ThGa2 in P4/nmm, (100) surface; GGA-PBE; work function Φ 3.50 eV
La1 Ni1 (010) surface in Cmcm, no spin; r²SCAN+rVV10; work function Φ 2.46 eV
Ac2 Al1 Ru2 (010) surface in Cmce; r²SCAN; work function Φ 2.17 eV
Ba1 Pt2 Sr1 (001) surface in Pmmn; r²SCAN+rVV10; work function Φ 2.05 eV
P2 Zr1 (102) surface in Pnma; r²SCAN; work function Φ 4.49 eV
PtIn2 in Fm-3m, (110) surface; r²SCAN+rVV10; work function Φ 4.50 eV
NiAs-type RhBi (10-11) surface; GGA-PBE; work function Φ 4.08 eV
rock-salt YSb (100) surface; r²SCAN; work function Φ 4.07 eV
NbGeSb in P4/nmm, (001) surface; r²SCAN+rVV10; work function Φ 5.01 eV
BaCu in P63/mmc, (0001) surface; r²SCAN; work function Φ 2.45 eV [experiment: BaCu (P63/mmc): work function 2.5 eV]
RhHg2 in P4/mmm, (111) surface; GGA-PBE; work function Φ 4.44 eV
B2 LaMg (110) surface; GGA-PBE; work function Φ 3.21 eV
Y2Rh in I4/mcm, (100) surface; GGA-PBE; work function Φ 2.53 eV
Cd1 Li2 Pb1 (110) surface in F-43m; r²SCAN; work function Φ 3.61 eV
NiAs-type NbS (11-20) surface; GGA-PBE; work function Φ 3.91 eV
alpha-ThSi2-type CaSi2 (110) surface; r²SCAN; work function Φ 3.60 eV
SrLu11Ir12 in P4/mmm, (001) surface; r²SCAN; work function Φ 1.83 eV
Bi3 Ni1 (101) surface in Pnma, no spin; r²SCAN+rVV10; work function Φ 3.81 eV
Mo5 Sb2 Si1 (100) surface in I4/mcm; r²SCAN; work function Φ 4.60 eV
La4 Pb1 (121) surface in I4/m; r²SCAN+rVV10; work function Φ 3.25 eV
V (110) surface in Im-3m; r²SCAN; work function Φ 4.87 eV [experiment: V (Im-3m): work function 4.3 eV]
A15 Ta3Sb (211) surface; r²SCAN+rVV10; work function Φ 3.92 eV
Li3 Pt2 (01-12) surface in R-3m; GGA-PBE; work function Φ 3.16 eV
Ba1 Pd2 Si1 (101) surface in Pnma; r²SCAN; work function Φ 1.98 eV
TlMo6S8 in R-3, (11-20) surface; r²SCAN; work function Φ 5.12 eV
Ag1 Pd1 Ra2 (110) surface in Fm-3m; r²SCAN+rVV10; work function Φ 2.20 eV
Hg1 Th2 (211) surface in I4/mcm; GGA-PBE; work function Φ 3.60 eV
β-PtAl (110) surface; GGA-PBE; work function Φ 4.77 eV
Co1 V1 (101) surface in P4/mmm, no spin; GGA-PBE; work function Φ 4.48 eV
As1 Hf1 Se1 (001) surface in P4/nmm; r²SCAN+rVV10; work function Φ 4.42 eV
Nb1 Pt1 (001) surface in Cmcm; GGA-PBE; work function Φ 4.50 eV
Ba3 O1 Pd1 (001) surface in Pnma; r²SCAN+rVV10; work function Φ 2.47 eV